Simulation summary

CaTi2O4-type MgCr2O4 by vdW-DF3-opt2 => cell volume per atom 9.3 A^3/atom; vs experimental value: MgCr2O4 (Fd-3m): volume 10.33 Å³/atom (diffraction)
EuBiW2O9 (Pnma, #62) by revPBE => E_f -2.05 eV atom⁻¹
wolframite NiWO4 by r2SCAN+U, with HSE06's ε∞ => total (electronic + ionic) dielectric constant 14.6; vs experimental value: static permittivity 19.7 (298 K, eps33, at 5-500 kHz)
ceria (CeO2) (Fm-3m, #225) by vdW-DF3-opt2 => G (polycrystalline average) 77.2 GPa, aggregate Young's modulus 203 GPa, orientation-averaged Poisson's ratio 0.315, elastic constant C11 342 GPa, elastic constant C12 104 GPa, elastic constant C13 104 GPa; vs experimental value: shear modulus 82.7 GPa (cubic fluorite, ceramic, ultrasonic shear sound speed and XRD density), Young's modulus 249 GPa (fluorite, polycrystal, 298 K), Poisson's ratio 0.3 (fluorite, 298 K), C11 403 GPa (Brillouin scattering), C12 105 GPa (fluorite, single crystal, 298 K)